Calculated properties

[HSE06] Lu3GaZr2F20 (Pmn2_1, no. 31): calculated bandgap energy = 8.5 eV
[HSE06] Ga3AsS3 (Pc, no. 7): calculated bandgap energy = 2.6 eV
[r²SCAN+rVV10] HfOBr (P4/nmm, no. 129): calculated bandgap energy = 0.1 eV
[HSE06] gold(III) phosphate (Ibam, no. 72): calculated bandgap energy = 2.3 eV
[r2SCAN] Lu2Pd6BH (Fm-3m): calculated bandgap energy = 0.0 eV
[PBEsol] YZr2 (P6/mmm): calculated bandgap energy = 0.0 eV
[r²SCAN+rVV10] Te3Cl2 (P21/c): calculated bandgap energy = 1.5 eV [measured: band gap 1.52 eV]
[optB86b-vdW] Al3PS3 (Pmm2, no. 25): calculated bandgap energy = 1.7 eV
[DD-r²SCANH with spin-orbit coupling] ordered Zr0.75Ti0.25O2 (I-42m, no. 121): calculated bandgap energy = 5.6 eV
[HSE06] NaAgBi2S4 (P2/m): calculated bandgap energy = 1.3 eV
[HSE06] AlSeCl (P2_1/c, no. 14): calculated bandgap energy = 5.0 eV
[HSE06] lithium orthothiophosphate (I-43m, no. 217): calculated bandgap energy = 3.0 eV
[r2SCAN] CaGaSn (P-6m2, no. 187): calculated bandgap energy = 0.0 eV
[DD-r²SCANH with spin-orbit coupling] TiMoO2(PO4)2 (C2/c, no. 15): calculated bandgap energy = 4.0 eV
[HSE06] KMgH2F (P4/mmm, no. 123): calculated bandgap energy = 4.3 eV
[HSE06] demicheleite-(Cl) (bismuth sulfide chloride) (Pnma, no. 62): calculated bandgap energy = 2.5 eV [measured: band gap 1.9 eV (powder)]
[HSE06] Cs2KLaF6 (Fm-3m): calculated bandgap energy = 8.1 eV
[GW (G₀W₀@r²SCAN)] ordered W0.5Mo0.5Se2 (Pmm2, no. 25), start: r²SCAN: calculated bandgap energy = 1.6 eV [measured: W0.5Mo0.5Se2 (monolayer, P63/mmc): optical gap 1.63 eV (monolayer, 12 K, photoluminescence)]
[HSE06] Ag2S (P212121): calculated bandgap energy = 0.1 eV [measured: Ag2S (α, monoclinic): band gap 1.0 eV (298 K, approximate value)]
[HSE06] CsAsS2O8 (P1, no. 1): calculated bandgap energy = 6.4 eV
[r2SCAN] Eu2CuO4 (I4/mmm): calculated bandgap energy = 0.2 eV [measured: band gap 1.7 eV]
[r2SCAN] LiLuSe2 (P3m1, no. 156): calculated bandgap energy = 2.5 eV
[HSE06 with spin-orbit coupling] AuSiP (R3m, no. 160): calculated bandgap energy = 1.4 eV
[r²SCAN+rVV10] CsAgZrSe3 (Cmcm): calculated bandgap energy = 0.6 eV
[an optimally tuned hybrid with spin-orbit coupling] Sb2SiO5 (C2/c): calculated bandgap energy = 5.4 eV
[HSE06] SnGe2O5 (P-1, no. 2): calculated bandgap energy = 3.1 eV
[r2SCAN] RuSi3As3 (Cm): calculated bandgap energy = 0.0 eV
[HSE06] NaLi2Sb (R3m, no. 160): calculated bandgap energy = 1.2 eV
[DD-RSH-CAM with spin-orbit coupling] CaAg2S2 (P-3m1, no. 164): calculated bandgap energy = 2.2 eV
[r²SCAN+rVV10] Hf2B3Cl (P-3m1): calculated bandgap energy = 0.0 eV
[r2SCAN] LaV2B6 (Immm, no. 71): calculated bandgap energy = 0.0 eV
[an optimally tuned hybrid with spin-orbit coupling] BiSbS3 (P21/m): calculated bandgap energy = 1.5 eV